Calculated properties

We ran DFT-r2SCAN on Sc₂Rb₂F₄Br₃Cl (space group #107) (-4.5% biaxial strain in the (001) plane, other dimensions held) (remark: without LO-TO splitting) and found that its highest-frequency Γ mode without LO–TO splitting is 713 cm-1.

When InAl4PSb4 (space group I-4) is calculated with PET-MAD-S 1.6 (machine-learned potential) (remark: without LO-TO splitting), the highest-frequency Γ mode without LO–TO splitting is 376 cm-1.

When ordered Hf₁.₅Ti₀.₅Zr₂N (space group #69) is calculated with DFT-r2SCAN, the density of states within about 0.4 eV of the Fermi energy is 0.826 states/eV per atom, the maximum phonon frequency at Γ (simulation cell) is 528.8 cm-1 and the mixing energy relative to Hf₂Zr₂N and Ti₂Zr₂N in the P4/mmm structure is 6.783 meV atom⁻¹.

When PtRhRuMo (space group #47) is calculated with LDA (VWN), the density of states within about 0.2 eV of the Fermi energy is 0.967 states/eV per atom and the average Fermi velocity is 3.940 10⁵ m/s.

When ordered Rb₀.₅Na₀.₅MgBi (space group #99) is calculated with DFT-PBEsol, the calculated Eg (direct) is 0.194 eV.

When Ga2AlN2Sb (space group Cm) is calculated with DFT-r2SCAN, the density of states within about 0.4 eV of the Fermi energy is 0.172 states/eV per atom and the maximum phonon frequency at Γ (simulation cell) is 594.1 cm-1.

We ran DFT-r2SCAN on Zr₂YN₃ (space group #139) and found that its basal-plane ρe-ph at 300 K is 21.29 μΩ-cm, its c-axis electron-phonon resistivity at 300 K is 27.41 μΩ-cm, its electron-phonon coupling constant λ is 0.710 and its mean free path of electrons at 300 K is 5.165 nm.

When NbLiTeO₆ (space group #146) is calculated with DFT-r2SCAN, the κl,avg (300 K) is 12.49 W/(m K), the κL perpendicular to c at 300 K is 11.11 W/(m K), the κph ∥ c at 300 K is 15.25 W/(m K) and the Tr(κL)/3 at 300 K with zero isotopic mass variance is 12.60 W/(m K).

We ran DFT-r2SCAN on ordered Mg₀.₂₅Cd₀.₇₅S₀.₇₅Se₀.₂₅ (space group #156) (at 1 GPa) and found that its cell parameter a is 4.147 angstrom, its unit cell dimension c is 13.51 angstrom, its ρ is 4.431 g/cm^3 and its average nearest-neighbor distance ⟨dNN⟩ is 2.524 angstrom.

We ran MACE-MPA-0 (machine-learned potential) on ordered In₀.₂Ga₀.₈P₀.₄As₀.₆ (space group #119) and found that its E_f is -0.34 eV/atom.

When Si₇C (space group #6) (on the lattice of Ge7C) is calculated with GFN1-xTB (tight binding) (remark: without LO-TO splitting), the highest-frequency Γ mode without LO–TO splitting is 493 cm-1.

When ScBaGeF (space group #129) is calculated with DFT-HSE06, the minimum optical phonon frequency ω_min at the Γ point (imaginary modes negative) is 52.02 cm-1.

We ran DFT-r2SCAN on ceria (CeO₂) (space group #225) (-0.75% uniaxial strain along [001]) (remark: without LO-TO splitting) and found that its highest-frequency Γ mode without LO–TO splitting is 447 cm-1. In the lab, unstrained CeO2 (cubic fluorite, Fm-3m) shows a highest zone-centre phonon of 462 cm⁻¹ (powder, Raman spectroscopy).

When Co₆N (space group #162) is calculated with DFT-r2SCAN (remark: without LO-TO splitting), the highest-frequency Γ mode without LO–TO splitting is 599 cm-1.

We ran DFT-PBEsol on chalcopyrite AgAlS2 (space group I-42d) (+2% uniaxial strain along [001]) (remark: without LO-TO splitting) and found that its highest-frequency Γ mode without LO–TO splitting is 434 cm-1.

When AlIrHf (space group #216) is calculated with RPA@r2SCAN, the E_f is -0.67 eV/atom.